Simulation summary

crystal & space group & system & theory & cell volume per atom [Å^3/atom] & measured \\
\hline
C15 ZrCr2 & Fd-3m & - & SG4 & 14.7 & volume = 15.65 Å³/atom (diffraction) \\
Al$_4$Ru$_3$MnMg$_4$ & Immm, no. 71 & - & MACE-MPA-0 (machine-learned potential) & 18.7 & - \\
AgCuRu$_2$ & Pmmm, no. 47 & - & optB88-vdW & 14.6 & - \\
YHBrI & P6$_3$mc, no. 186 & - & vdW-DF & 26.4 & - \\
MgGaIrCa & R3m, no. 160 & - & PET-OMAD-S (machine-learned potential) & 21.9 & - \\
palmierite-type barium orthovanadate & - & ε$_{biax}$ = -1.5% in the (0001) plane & DFT-r2SCAN & 15.6 & unstrained Ba3V2O8 (R-3m): volume = 15.88 Å³/atom (diffraction) \\
Sr3Ca3Pt3Ag2Au & C2 & - & DFT-PBEsol & 25.4 & - \\
K$_2$Rb$_2$OBr$_2$ & I4/mmm, no. 139 & - & vdW-DF2 & 34.8 & - \\